CaMg$_2$Cu$_4$ [I4/mmm, no. 139], neutral vacancy on the copper sublattice (VCu), 28 atoms/cell | TASK | density of electronic states g(E) within roughly 0.4 eV on either side of the Fermi level 0.339 states/eV per atom
(010) Ba$_2$SrReO$_6$ surface [C2/m, no. 12], slab thickness = 8.9 Å | HSE03 (remark: doubtful: it includes the strain energy of another functional's geometry) | surface energy per unit area 0.82 J/m2
MgCd$_2$S$_3$ [Cmc2$_1$, no. 36] | GGA-PBEsol | theoretical minimum direct energy gap 1.817 eV
Y4N2SSe2 [C2/m] | r²SCAN | harmonic average of the effective mass of holes over crystal directions 0.843 m₀ | median optical excitation energy 5.911 eV
germanium phosphide (GeP), oxygen atom occupying a phosphorus lattice site (OP) in a sheet, 1-in-18 replacement | LDA (remark: doubtful) | work function 4.92 eV
Nb$_3$TeCl$_7$ [P$\bar{3}$m1, no. 164], free-standing 2D crystal, 1-layer slab | rVV10 | electron band mass 2.32 m₀
Sb6S2Se2Te5 [P-1], neutral Se-on-Sb antisite (next to 1 S), 30-atom cell | PBEsol+D3(BJ) | density of electronic states g(E) within roughly 0.4 eV on either side of the Fermi level 0.176 states/eV per atom
(100) CaRuNiSi$_2$ surface [I$\bar{4}$m2, no. 119], slab thickness = 7.9 Å | BEEF-vdW (remark: doubtful: it includes the strain energy of another functional's geometry) | surface energy per unit area 1.68 J/m2
Si5C3 [P3m1], (11-20) surface, 4.8 Å film | non-SCC DFTB (tight binding) | surface energy per unit area 1.40 J/m2
BiSb$_2$Te$_4$ [R$\bar{3}$m, no. 166], free-standing 2D crystal, 1-layer slab | LDA (remark: doubtful: differences from other cells or methods may come from unequal k-meshes, smearings or other settings) | cleavage energy 0.41 J/m2
ScSiSe$_3$, germanium atom occupying a silicon lattice site (GeSi) in a sheet, 1-in-8 replacement | HISS | valence band maximum below the vacuum level 7.14 eV
W$_3$Mo$_2$Si$_{10}$ [I4/mmm, no. 139] | r²SCAN | density of electronic states g(E) within roughly 0.4 eV on either side of the Fermi level 0.099 states/eV per atom
(110) CaAuZn$_3$ surface [Cmcm, no. 63], slab thickness = 15.3 Å | HSE | work function 3.78 eV
(11$\bar{2}$0) Au$_2$GeSb surface [R$\bar{3}$m, no. 166], slab thickness = 4.0 Å | HISS | density of electronic states g(E) within roughly 0.2 eV on either side of the Fermi level 0.346 states/eV per atom
Mg$_5$VO$_6$ [C2/m, no. 12] | LDA+U | net magnetic moment μ 0.25 μ_B/atom
bismuth oxyselenide (Bi$_2$O$_2$Se) [C2/c, no. 15], (001) surface, slab thickness = 11.5 Å | HSE | average nearest-neighbor distance 2.231 angstrom | slab thickness between the outermost nuclei 10.87 angstrom | smallest interatomic separation 2.067 angstrom
Al2NP [Cm], Ge substituting for P (site 1 of 2), 1 in 8 | GGA-PBEsol (remark: doubtful) | net spin magnetic moment per cell 0.231 Bohr magnetons | maximum atom-resolved spin moment 0.048 Bohr magnetons
RhAl$_3$S$_6$ [R$\bar{3}$, no. 148] | GGA-PBEsol | stiffness matrix element C13 51.44 GPa | stiffness matrix element C33 119.5 GPa | stiffness matrix element C44 50.12 GPa | VRH Poisson's ratio 0.246 | polycrystalline longitudinal sound velocity 6.440 km/s | transverse acoustic velocity v$_T$ in polycrystalline form 3.738 km/s
Fr$_2$LuAgBr$_6$ [Fm$\bar{3}$m, no. 225], neutral francium interstitial (Fr$_{i}$), 30 atoms/cell | r²SCAN | maximum displacement of a host atom from its unrelaxed position 0.854 angstrom
Ruddlesden–Popper Sr$_3$Ti$_2$O$_7$, lutetium atom occupying a strontium lattice site (LuSr) (12-fold site), 1-in-6 replacement | HSE (remark: doubtful) | theoretical largest eigenvalue gap in the neighborhood of the Fermi level 3.493 eV | net spin magnetic moment per cell 0.000 Bohr magnetons | maximum atom-resolved spin moment 0.000 Bohr magnetons; vs experimental value: undoped Sr3Ti2O7 (I4/mmm): band gap = 3.44 eV (powder, 295 K, diffuse reflectance)
MgBeHg$_4$S$_6$ [Cm, no. 8] | revPBE0 (remark: doubtful: it includes the strain energy of another functional's geometry) | ΔH$_{mix}$ relative to MgHg$_2$S$_3$ (Cmc21) and BeHg$_2$S$_3$ (Cmc21) 8.517 meV per atom
CsHSe [P$\bar{1}$, no. 2], neutral vacancy on the selenium sublattice (VSe), supercell size: 36 atoms, reference: pure elements | HSE (remark: doubtful: it includes the strain energy of another functional's geometry) | formation energy E$_f$ 2.22 eV
IrRhPt$_4$Al$_8$ [P2/m, no. 10] | r2SCAN+SOC | ΔH$_f$ -1.08 eV per atom
ZrNbSe4 [P2/m], sheet, 1 layer | rev-vdW-DF2 (remark: doubtful) | work function 5.26 eV